DFT results

Crystal & Symmetry & System & Theory & Remark & Result & measured \\
\hline
GaBP2 & No. 26 & - & DFT-r2SCAN & - & calculated maximum gap around the Fermi energy 0.500 eV; calculated highest occupied to lowest unoccupied eigenvalue gap 0.500 eV & - \\
rock salt gallium mononitride & No. 225 & Hf substituting for Ga, 1 in 27 & DFT-HSE06 & - & calculated maximum gap around the Fermi energy 1.950 eV; calculated highest occupied to lowest unoccupied eigenvalue gap 0.000 eV & undoped GaN (phase not stated): band gap 3.4 eV (direct, approximate) \\
LiZn2GaO4 & I-42m & Cu substituting for Zn, 1 in 8 & DFT-PBEsol & - & calculated maximum gap around the Fermi energy 0.921 eV; calculated highest occupied to lowest unoccupied eigenvalue gap 0.000 eV & - \\
zinc blende indium monophosphide & - & Sc substituting for In, 1 in 16 & DD-RSH-CAM & - & calculated maximum gap around the Fermi energy 1.455 eV; calculated highest occupied to lowest unoccupied eigenvalue gap 1.455 eV & undoped InP (sphalerite, F-43m): band gap 1.35 eV (at Γ) \\
RbAuC2 & No. 123 & Ba substituting for Rb, 1 in 8 & mTASK & - & calculated maximum gap around the Fermi energy 2.838 eV; calculated highest occupied to lowest unoccupied eigenvalue gap 0.000 eV & - \\
KNaHg2Br6 & No. 148 & neutral vacant Br site, 40-atom cell & DFT-HSE06 & - & calculated maximum gap around the Fermi energy 1.599 eV; calculated highest occupied to lowest unoccupied eigenvalue gap 1.028 eV; total spin magnetic moment of the cell 1 μB; largest local spin magnetic moment μ_spin 0.407 μB & - \\
ZnSiN2 & R3m & - & HSE06+D3(BJ) & - & calculated maximum gap around the Fermi energy 2.116 eV; calculated highest occupied to lowest unoccupied eigenvalue gap 2.116 eV & - \\
ilmenite-type nickel titanium trioxide & - & - & RS-DDH & not the ground state & calculated maximum gap around the Fermi energy 3.341 eV; calculated highest occupied to lowest unoccupied eigenvalue gap 3.341 eV; largest local spin magnetic moment μ_spin 1.697 μB & ordered moment 2.25 μB (powder, for Ni, neutron diffraction) \\